Q: What does r2SCAN meta-GGA give for RuAs2 (No. 58) (at the lattice parameters of RuP2)?
A: The mean electron mass is 0.62 m_e.

Task: estimate the r2SCAN+D3(BJ) result for Al2PAs (No. 156) (at the lattice parameters of Ga2PAs).
Answer: mean electron mass 0.39 m_e

Task: estimate the DFT (PBEsol) result for Al3InSb2As2 (No. 25).
Answer: mean electron mass 0.07 m_e

Q: What does revTPSS give for Sc2GeSiO7 (No. 8)?
A: The mean electron mass is 2.25 m_e.

Q: What does optB88-vdW give for SnSi4C5 (No. 160)?
A: The mean electron mass is 0.31 m_e.

Q: What does DFT (PBEsol) give for CsGeClI2 (P4/mmm) (remark: doubtful: the gap is so narrow that the bands may be inverted)?
A: The mean electron mass is 0.05 m_e.

Task: estimate the LAK result for Pb3Zr2HfO9 (No. 38).
Answer: mean electron mass 0.36 m_e

Task: estimate the r2SCAN meta-GGA result for MgSiO3 (No. 12).
Answer: mean electron mass 0.40 m_e

Q: What does PBEsol+D3(BJ) give for Al3PAs2 (No. 44) (remark: doubtful)?
A: The mean electron mass is 0.31 m_e.

Task: estimate the revTPSS result for ScAl2BN4 (No. 156).
Answer: mean electron mass 0.80 m_e

Task: estimate the DFT (PBE) result for YScInN3 (No. 156).
Answer: mean electron mass 0.48 m_e

Task: estimate the DFT (PBEsol) result for Ti2Si3C5 (No. 160) (+1.2% (0001) biaxial strain).
Answer: mean electron mass 0.71 m_e

Q: What does DFT (PBE) give for SrPbTi2O6 (No. 123) (+0.75% (001) biaxial strain)?
A: The mean electron mass is 0.65 m_e.

Q: What does DFT (PBE) give for Sc5InN6 (Cmmm) (+1.5% shear strain between [100] and [001])?
A: The mean electron mass is 0.28 m_e.

Task: estimate the DFT (PBE) result for GeSi7C8 (P3m1).
Answer: mean electron mass 0.36 m_e

Task: estimate the DFT (PBE) result for GaAlO3 (No. 160) (+1.6% (11-20) biaxial strain).
Answer: mean electron mass 0.28 m_e

Q: What does DFT-LDA give for Mo4SSe7 (Pm) (+1.5% biaxial strain in the (001) plane)?
A: The mean electron mass is 0.68 m_e.

Q: What does mBJ give for TaSbO5 (No. 107)?
A: The mean electron mass is 0.88 m_e.

Q: What does optB86b-vdW give for GaAlN2 (No. 156)?
A: The mean electron mass is 0.23 m_e.

Task: estimate the revPBE result for MgNb2O6 (P2/c).
Answer: mean electron mass 4.37 m_e

Q: What does DFT (PBE) give for Cu2ScAlO4 (No. 164)?
A: The mean electron mass is 0.59 m_e.

Task: estimate the DFT (PBE) result for MgZn5O6 (No. 8) (+3.6% uniaxial deformation along [001]).
Answer: mean electron mass 0.18 m_e

Task: estimate the DFT (PBE) result for MgCd2Zn3O6 (No. 21).
Answer: mean electron mass 0.12 m_e

Q: What does DFT (PBE) give for Al6Sb5Bi (P-4m2)?
A: The mean electron mass is 0.06 m_e.

Task: estimate the DFT (PBE) result for YScAlN3 (No. 8).
Answer: mean electron mass 0.24 m_e

Q: What does GFN1-xTB (tight binding) give for W2Mo2Se7Te (No. 6) (+1.5% (100) biaxial strain) (remark: doubtful: it relaxed to a cell whose proportions differ from the given one's by over 8%)?
A: The mean electron mass is 1.11 m_e.

Task: estimate the DFT (PBE) result for InGa2N3 (No. 146) (+2.4% (0001) biaxial strain).
Answer: mean electron mass 0.07 m_e

Task: estimate the DFT (PBEsol) result for CdMnTe2 (No. 8) (+0.75% shear deformation between [100] and [010]) (remark: doubtful).
Answer: mean electron mass 1.21 m_e

Q: What does DFT (PBEsol) give for YIn2N3 (No. 15) (-1.5% (001) biaxial strain)?
A: The mean electron mass is 0.15 m_e.

Task: estimate the DFT (PBE) result for LiZnAlF6 (No. 163).
Answer: mean electron mass 0.58 m_e

Experimentally, unstrained AgCl (Fm-3m) has an electron mass of 0.302 m_e.
Q: What does GFN1-xTB (tight binding) give for rock-salt AgCl (No. 225) (+0.5% (001) biaxial strain)?
A: The mean electron mass is 0.75 m_e.

Q: What does r2SCAN+rVV10 give for LuGaYN3 (No. 44)?
A: The mean electron mass is 0.36 m_e.